## orthorhombic ScYBN3 in No. 44
PET-OMat-S (machine-learned potential) results
remark: without LO-TO splitting
highest optical phonon frequency at Γ: 676 cm-1

## Ga4TeSeS2 in P3m1
PET-OMat-S+D3(BJ) (machine-learned potential) results
remark: without LO-TO splitting
highest optical phonon frequency at Γ: 324 cm-1

## rock-salt tantalum monocarbide
PBE results
remark: without LO-TO splitting
highest optical phonon frequency at Γ: 544 cm-1

## cubic AlCuRu in No. 216
r2SCAN results
remark: without LO-TO splitting
highest optical phonon frequency at Γ: 283 cm-1

## orthorhombic InScS2Te in No. 44
PET-OMat-S (machine-learned potential) results
remark: without LO-TO splitting
highest optical phonon frequency at Γ: 354 cm-1

## tetragonal BiCuRb2Cl6 in No. 123
PET-MAD-S 1.6 (machine-learned potential) results
remark: without LO-TO splitting
highest optical phonon frequency at Γ: 237 cm-1

## anti-Ruddlesden-Popper Ca4Sb2O in No. 139
PBEsol results
remark: without LO-TO splitting
highest optical phonon frequency at Γ: 342 cm-1

## hcp rhenium in No. 194, biaxially strained by +0.75% in the (0001) plane
PBEsol results
remark: without LO-TO splitting
highest optical phonon frequency at Γ: 111 cm-1

## SnOS in P3m1, on the lattice of PtOS
rev-vdW-DF2 results
remark: without LO-TO splitting
highest optical phonon frequency at Γ: 427 cm-1

## monoclinic Ni2CoFe in No. 12
SevenNet-l3i5 (machine-learned potential) results
remark: without LO-TO splitting
highest optical phonon frequency at Γ: 318 cm-1

## tetragonal HgNa2O2 in No. 139
PET-OMat-S (machine-learned potential) results
remark: without LO-TO splitting
highest optical phonon frequency at Γ: 612 cm-1

## wurtzite zinc(II) oxide in No. 186, +1% [11-20] uniaxial strain
PBEsol results
remark: without LO-TO splitting
highest optical phonon frequency at Γ: 530 cm-1
expt.: unstrained ZnO (P63mc): highest zone-centre phonon 551.7 cm⁻¹ (single crystal, 10 K, inelastic neutron scattering)

## tetragonal HfBa2O4 in No. 139
PET-OMat-S (machine-learned potential) results
remark: without LO-TO splitting
highest optical phonon frequency at Γ: 520 cm-1

## hexagonal gallium monosulfide in No. 186, shear strain of +2.25% between the [1-100] and [11-20] directions
PBE+D3(BJ) results
remark: without LO-TO splitting
highest optical phonon frequency at Γ: 358 cm-1
expt.: unstrained GaS (β, P63/mmc): highest zone-centre phonon 359.9 cm⁻¹ (298 K, A1g mode, Raman)

## rhombohedral ScBN2 in No. 160
SevenNet-l3i5 (machine-learned potential) results
remark: without LO-TO splitting
highest optical phonon frequency at Γ: 1026 cm-1

## orthorhombic Sn2LuKO6 in No. 38
SevenNet-l3i5 (machine-learned potential) results
remark: without LO-TO splitting
highest optical phonon frequency at Γ: 705 cm-1